First-principles data

r2SCAN run on CaMn₂Sb₂ [P3̄m1, No. 164], at 2 GPa finished: net magnetization = 0.00 μ_B/atom
PBEsol run on NiAs-type FeS [P63/mmc], on the lattice of FeSe finished: net magnetization = 1.52 μ_B/atom
PBEsol run on perovskite rubidium manganese trifluoride [Pm3̄m, No. 221], +2% biaxial strain in the (001) plane, other dimensions held finished: net magnetization = 0.00 μ_B/atom
PBE+D3(BJ) run on NiPS3 [C2/m], +2% biaxial strain in the (001) plane finished: net magnetization = 0.00 μ_B/atom
PBEsol run on Fe4Ni [Fmmm], -1% biaxial strain in the (001) plane finished: net magnetization = 1.89 μ_B/atom [measured: unstrained Fe0.8Ni0.2 (alloy): saturation moment per atom = 2.22 μB]
PBE+U run on NaLiMn2O4 [P2], -3% uniaxial strain along [001] finished: net magnetization = 0.00 μ_B/atom
r2SCAN+rVV10 run on TiCrN₂ [R3̄m, No. 166] (remark: doubtful) finished: net magnetization = 0.51 μ_B/atom
PBE run on CrMoC2 [R-3m], at 9 GPa finished: net magnetization = 0.40 μ_B/atom
PBE+U run on Cu4MnFe3O8 [R-3m] finished: net magnetization = 0.06 μ_B/atom
PBEsol run on CoPt3Cu2 [P3m1] finished: net magnetization = 0.38 μ_B/atom
PBE run on Li₄CoF₇ [F4̄3m, No. 216], +1.5% biaxial strain in the (001) plane, other dimensions held (remark: doubtful) finished: net magnetization = 0.33 μ_B/atom
PBE run on CaMn₃Te₄ [P3̄m1, No. 164] (remark: not the ground state) finished: net magnetization = 1.62 μ_B/atom
AM05 run on Na₂LiFeF₆ [P3̄m1, No. 164] finished: net magnetization = 0.50 μ_B/atom
PBE run on Lu₂Mn₁₂P₇ [Pm, No. 6] finished: net magnetization = 0.23 μ_B/atom
WC run on CrSBr (chromium sulfur bromide) [Pmmn, No. 59] finished: net magnetization = 1.00 μ_B/atom [measured: saturation moment per atom = 0.9167 μB (orthorhombic layered van der Waals, single crystal, in a saturating field, magnetization)]
PBE run on Cu₇Co [Pmmm, No. 47], on the lattice of Fe7Co finished: net magnetization = 0.17 μ_B/atom